Within PBEsol, GeSi6C (space group Amm2) (+1.5% uniaxial strain along [001], other dimensions held) is found to have a density of states within about 0.2 eV of the Fermi level of 0.122 states/eV per atom, an energy relative to the unstrained cell of 1.679 meV/atom and a uniaxial stress, positive in tension of 2.262 GPa. Within LAK, Pd2Si (space group P-62m) (+0.75% uniaxial strain along [11-20]) is found to have a density of states within about 0.2 eV of the Fermi level of 0.200 states/eV per atom. EuCo4P3 (space group P4/mmm, #123) was studied in MS-PBEl, where its density of states within about 0.2 eV of the Fermi level equals 0.501 states/eV per atom, its spin polarisation near the Fermi level equals 29.12 % and its largest spin moment on one atom equals 6.504 μB. Al2B2N3As (space group P3m1, #156) was studied in OFR2, where its density of states within about 0.2 eV of the Fermi level equals 0.111 states/eV per atom. Ca6Fe2O (space group Fm-3m) was studied in r2SCAN (remark: doubtful: the run may have ended in a false, metastable or unconverged electronic or spin state), where its density of states within about 0.2 eV of the Fermi level equals 1.467 states/eV per atom, its spin polarisation near the Fermi level equals -65.64 % and its largest spin moment on one atom equals 3.229 μB. Within OFR2, LaNi4Ag (space group F-43m, #216) is found to have a density of states within about 0.2 eV of the Fermi level of 1.069 states/eV per atom. Within SCAN, Pd2Cu3Au3 (space group P2/m, #10) is found to have a density of states within about 0.2 eV of the Fermi level of 0.415 states/eV per atom. Within r2SCAN, Hf4Co2NiPt (space group Pm) (at 5 GPa) is found to have a density of states within about 0.2 eV of the Fermi level of 0.651 states/eV per atom. Within r2SCAN+SOC, GdGa2Sb (space group P4/mmm, #123) is found to have a density of states within about 0.2 eV of the Fermi level of 0.334 states/eV per atom, a largest spin moment on one atom of 6.772 μB and a largest orbital moment on one atom, in size of 0.007 μB. SnTi2SSe5 (space group P3m1, #156) was studied in vdW-DF-cx, where its density of states within about 0.2 eV of the Fermi level equals 0.224 states/eV per atom. Cr5Al2C3 (space group R-3m) was studied in BEEF-vdW, where its density of states within about 0.2 eV of the Fermi level equals 0.908 states/eV per atom, its spin polarisation near the Fermi level equals 27.52 % and its largest spin moment on one atom equals 1.051 μB. TiNi4Al5 (space group P4/mmm, #123) (ε_biax = +2% in the (001) plane) was studied in optB88-vdW, where its density of states within about 0.2 eV of the Fermi level equals 0.489 states/eV per atom. As measured, MnAl (τ, P4/mmm) has an ordered moment of 1.94 μB (for Mn). Within PBEsol, manganese aluminum (space group Pm-3m, #221) is found to have a density of states within about 0.2 eV of the Fermi level of 1.065 states/eV per atom, a mean Fermi velocity of 2.594 10⁵ m/s, a spin polarisation near the Fermi level of -83.56 % and a largest spin moment on one atom of 1.835 μB. BaPtGe2 (space group R-3m) was studied in HSE06, where its density of states within about 0.2 eV of the Fermi level equals 0.280 states/eV per atom and its mean Fermi velocity equals 8.058 10⁵ m/s. In experiments on BiNiO3 (P-1), the ordered moment is 1.76 μB (for Ni, 5 K, neutron powder diffraction). Within OFR2, bismuth nickel oxide (space group Imma, #74) is found to have a density of states within about 0.2 eV of the Fermi level of 0.207 states/eV per atom, a spin polarisation near the Fermi level of 44.24 %, a largest spin moment on one atom of 0.790 μB and an energy relative to the R-3c structure of -12.86 meV/atom. Within r2SCAN, LaYMn2CSi2 (space group Cm, #8) is found to have a density of states within about 0.2 eV of the Fermi level of 0.715 states/eV per atom.